DFT results

MgCd2ZnO4 (space group Pm) (+3.6% shear strain between [100] and [010]) was studied in HSE06@PBE, where its calculated smallest direct gap equals 2.028 eV.
Hf2GeSiO8 (space group Cmm2) (+1.8% shear strain between [001] and [100]) was studied in r2SCAN, where its hole mass (harmonic mean over directions) equals 2.028 m_e, its energy relative to the unstrained cell equals 1.359 meV/atom and its shear stress equals 2.312 GPa.
Within LDA, HfSnS4 (space group P-3m1) (at 1 GPa) is found to have a hole mass (harmonic mean over directions) of 0.577 m_e.
Within PBE, Sr2HfRuO6 (space group I4/m) (+2% biaxial strain in the (001) plane, other dimensions held) is found to have a calculated band gap of 0.00 eV.
ordered W0.5Mo0.5S2 (space group Pm) (+2.25% biaxial strain in the (001) plane, other dimensions held) was studied in LDA, where its electron effective mass equals 0.54 electron masses.
Within r2SCAN, Li2Ga (space group P-62m) is found to have a formation energy of -0.25 eV per atom. Experiment gives Li2Ga (Cmcm) a formation enthalpy of -73.8 kJ/mol (by direct reaction calorimetry).
Within PBEsol, KAlMo2O8 (space group P-3m1) (at 3 GPa) is found to have a lowest optical phonon at the zone centre (negative if imaginary) of -49.68 cm⁻¹, a mean electronic relative permittivity of 3.258, a long-wavelength refractive index (mean over directions) of 1.805 and a birefringence (extraordinary less ordinary index) of -0.045.
MoWRu4Co2 (space group P-6m2) was studied in PBE, where its density of states within about 0.2 eV of the Fermi level equals 1.133 states/eV per atom, its spin polarisation near the Fermi level equals -0.56 % and its largest spin moment on one atom equals 1.349 μB.
Within r2SCAN+rVV10, W3TaSe6Te2 (space group Pmm2) (remark: doubtful: it includes the strain energy of another functional's geometry) is found to have a formation energy of -0.52 eV per atom.
MgTaNbO6 (space group P-42_1m) (-2.4% uniaxial strain along [001]) was studied in PBEsol, where its lowest optical phonon at the zone centre (negative if imaginary) equals -44.53 cm⁻¹, its mean electronic relative permittivity equals 5.497, its long-wavelength refractive index (mean over directions) equals 2.345 and its birefringence (extraordinary less ordinary index) equals 0.092.
EuInO2Cl (space group Cmcm) was studied in PBE+U, where its formation energy equals -2.33 eV per atom.
Within PBEsol, BiSb (space group R3m) (remark: without LO-TO splitting) is found to have a highest zone-center phonon of 121 cm⁻¹.
Ni2GeSi (space group P21) (+1% biaxial strain in the (001) plane, other dimensions held) was studied in PBE, where its density of states within about 0.2 eV of the Fermi level equals 0.371 states/eV per atom.
Within r2SCAN, Mg2LiGe (space group F-43m) is found to have a volume of 18.5 Å³ per atom.
Within PBE, TiTaMoCo9 (space group P4mm) is found to have a density of states within about 0.4 eV of the Fermi level of 1.004 states/eV per atom.
Within MACE-MPA-0 (machine-learned potential), LaNi4Au (space group P-6m2) is found to have a bulk modulus of 122 GPa.